1. ordered AlSe0.5S0.5, 2D sheet: PBEsol+D3(BJ)-ATM+SOC calculated E_g 1.95 eV
2. cubic PdTe2 (palladium ditelluride) (space group Pa-3): HSEsol (remark: doubtful: the step to a band edge, which was taken from another method's bands, may not hold here) calculated E_g 0.00 eV [expt.: PdTe2 (C6, P-3m1): band gap 0 eV (a metal, no gap)]
3. rhombohedral ordered GaAs0.2Sb0.8 (space group R3m), biaxially strained by -1% in the (10-10) plane: DFT (PBE) calculated E_g 0.00 eV [expt.: unstrained GaAs0.2Sb0.8 (alloy, F-43m): band gap 0.68 eV (polycrystal, 300 K, optical)]
4. K2Na2OI2 (space group I4/mmm), +3.6% biaxial strain in the (001) plane: HSE06@PBE calculated E_g 2.97 eV
5. geikielite (MgTiO3) (space group R-3): hybrid DFT (HSE06) calculated E_g 5.31 eV [expt.: band gap 3.7 eV (298 K)]
6. orthorhombic Ge1 N4 Si2 (space group Imma): HSE06@PBE calculated E_g 3.16 eV
7. YGaN2 (space group R-3m): DFT (r2SCAN) calculated E_g 1.97 eV
8. trigonal C2 Si1 Ti1 (space group P3m1), +0.5% [0001] uniaxial strain: hybrid DFT (HSE06) calculated E_g 1.67 eV
9. KZn2Al2 (space group I4/mmm): DFT-LDA calculated E_g 0.00 eV
10. tetragonal bismuth oxide iodide: HSE06@PBE calculated E_g 2.33 eV [expt.: band gap 1.9 eV (tetragonal, powder, UV-vis diffuse reflectance)]
11. tetragonal N2 Nb1 Ti1 (space group P4/mmm), -1% [110] uniaxial strain: rev-vdW-DF2 calculated E_g 0.00 eV
12. trigonal ordered ZnS0.75Se0.25 (space group P3m1): HSE06@PBE calculated E_g 2.47 eV
13. hexagonal P1 Pd1 Pt1 (space group P-62m): DFT (PBE) calculated E_g 0.00 eV
14. BiAs (space group R3m), on the lattice of BiSb: DFT (PBE) (remark: doubtful: so small a gap may close between the k-points) calculated E_g 0.05 eV
15. tetragonal ordered BaTi0.5Zr0.5O3 (space group P4mm): PBE0 calculated E_g 4.70 eV [expt.: BaTi0.5Zr0.5O3 (alloy, Pm-3m): band gap 3.3 eV (diffuse reflectance)]
16. tetragonal Al1 Ge1 O8 Si1 Ta1 (space group I-4m2), biaxially strained by -0.5% in the (001) plane: HSE06@PBE calculated E_g 5.77 eV
17. Cd3Mg4O7 (space group Imm2): mBJ calculated E_g 2.98 eV
18. rhombohedral Nb1 Ru11 (space group R32): r²SCAN+rVV10 calculated E_g 0.00 eV
19. orthorhombic O6 Pb2 Sn1 Zr1 (space group Pmm2), +3.6% biaxial strain parallel to (010), zero out-of-plane strain: DFT (PBEsol) calculated E_g 1.87 eV
20. trigonal Co1 Pb2 Se2 Te1 (space group P3m1): vdW-DF-cx calculated E_g 0.00 eV
21. tetragonal Al3 Eu1 Ga1 (space group I-4m2), +2% biaxial strain parallel to (001), zero out-of-plane strain: LAK calculated E_g 0.00 eV
22. trigonal Cu1 Ga1 S1 Se1 (space group P3m1), +1.5% [0001] uniaxial strain: PBE+D3(BJ) calculated E_g 0.00 eV [expt.: unstrained Cu1 Ga1 S1 Se1 (I-42d): optical gap 1.92 eV (absorption)]
23. rhombohedral ZnCl2 (zinc dichloride) (space group R-3m): r²SCAN+D3(BJ) calculated E_g 4.92 eV
24. Ga2LuAlO6 (space group R3), +2% uniaxial strain along [0001], other dimensions held: DFT (PBE) calculated E_g 3.15 eV